crystal & space group & case & theory & remark & net moment [μB per atom] & expt. \\
\hline
CoO2 & - & sheet, +3.2% uniaxial strain in its plane, at right angles to a shortest lattice vector & WC & - & 0.33 & - \\
FeCoNi & P3m1, No. 156 & +1% uniaxial strain along [0001] & LDA & - & 1.43 & unstrained Fe0.333Co0.333Ni0.333 (alloy, Fm-3m): saturation moment per atom = 1.702 μB (5 K, SQUID magnetometry) \\
TiTaRuCo & P4mm & - & PBEsol & - & 0.33 & - \\
Mo$_{2}$PtCo & P3m1, No. 156 & - & r²SCAN & - & 0.38 & - \\
NbCrPb & P$\bar{6}$2m, No. 189 & - & PW91 & - & 0.71 & - \\
K$_{3}$MoBr$_{6}$ & Fm$\bar{3}$m, No. 225 & - & PBEsol & - & 0.30 & - \\
MnCoNi2B2 & Fmm2 & - & LDA & - & 0.41 & - \\
VCrF$_{6}$ & - & nanosheet & HSE06 & - & 0.62 & - \\
GeMnO3 & R-3 & - & HSE06 & - & 0.60 & - \\
La2MnAlO6 & R-3 & - & PBEsol & - & 0.40 & - \\
MnAu & Pm$\bar{3}$m, No. 221 & - & PBE+SOC & not the ground state & 2.00 & - \\
PVO4 & Cmmm & - & LDA & not the ground state & 0.21 & - \\
AgNi$_{3}$F$_{7}$ & Imma, No. 74 & - & PBE+U & - & 0.00 & - \\
CoPd & Pm$\bar{3}$m, No. 221 & - & PBEsol & - & 1.13 & CoPd (alloy, Fm-3m): saturation moment per atom = 1.165 μB (magnetic induction) \\
MnSe & P6$_{3}$/mmc, No. 194 & +1.5% biaxial strain in the (10-10) plane & PBEsol & - & 0.00 & - \\
Co$_{3}$Pd$_{5}$Ni$_{2}$ & P3m1, No. 156 & at 7.5 GPa & r²SCAN & - & 0.90 & - \\
FeSe & Cmme & -1.5% uniaxial strain along [010] & LDA & - & 0.00 & - \\
L10 FeNi & P4/mmm, No. 123 & +1% biaxial strain in the (001) plane & r²SCAN & - & 1.73 & unstrained Fe0.5Ni0.5 (alloy, Fm-3m): saturation moment per atom = 1.56 μB (single crystal, 300 K, disordered, volume magnetization) \\
V2SSe3 & P3m1 & +2% biaxial strain in the (0001) plane, other dimensions held & optB86b-vdW & - & 0.28 & - \\
MnI2 & P-3m1 & at 6 GPa & rev-vdW-DF2 & not the ground state & 1.67 & - \\
EuSe & Fm$\bar{3}$m, No. 225 & - & LDA & - & 3.46 & saturation moment per atom = 3.38 μB \\
SnZrReSe$_{6}$ & P3m1, No. 156 & - & PBE & - & 0.11 & - \\
L21 Co$_{2}$FeAl & - & - & r²SCAN & - & 1.26 & saturation moment per atom = 1.38 μB \\
SrCo$_{2}$HfO$_{6}$ & R$\bar{3}$c, No. 167 & - & r²SCAN & - & 0.00 & - \\
Fe$_{3}$NiSi & P2$_{1}$3, No. 198 & - & PBEsol & - & 1.30 & - \\
LiFeNbO$_{4}$ & Imma, No. 74 & +2.4% uniaxial strain along [100], other dimensions held & LDA & - & 0.57 & - \\
NaGdO$_{2}$ & I4$_{1}$/amd, No. 141 & - & PBEsol & - & 1.75 & - \\
Cr$_{4}$C$_{3}$N & Pm$\bar{3}$m, No. 221 & - & r2SCAN+rVV10 & not the ground state & 0.99 & - \\
TiVO$_{4}$ & I$\bar{4}$m2, No. 119 & at 12 GPa & PBE & - & 0.16 & - \\
Cs$_{3}$CoBr$_{5}$ & I4/mcm, No. 140 & spins ferromagnetic & rSCAN & - & 0.33 & - \\
RuMoWTiO$_{8}$ & Pm, No. 6 & - & PBEsol & - & 0.03 & - \\
CuFeP & P$\bar{6}$2m, No. 189 & - & PBEsol & - & 0.62 & - \\